CdMg4SSe4 [Imm2, no. 44] was studied in PBEsol+D3, where its theoretical smallest direct gap equals 2.254 eV.

Within DFT-HSE06, TiO2-II is found to have a theoretical smallest direct gap of 4.083 eV. As measured, TiO2 (anatase, I41/amd) has a smallest direct gap of 3.5 eV.

Within r2SCAN+rVV10, Mg2TlInH6 [P4/mmm, no. 123] (under biaxial strain of +3.6% in the (100) plane) is found to have a theoretical smallest direct gap of 1.938 eV.

Within BLYP+D3, Na2SrGeS4 [I-42m, no. 121] ([001] axis strained uniaxially by +1.5%) is found to have a theoretical smallest direct gap of 2.553 eV. When unstrained Na2SrGeS4 (R3c) is measured, the optical gap is 3.8 eV (at an unstated temperature, from the absorption edge).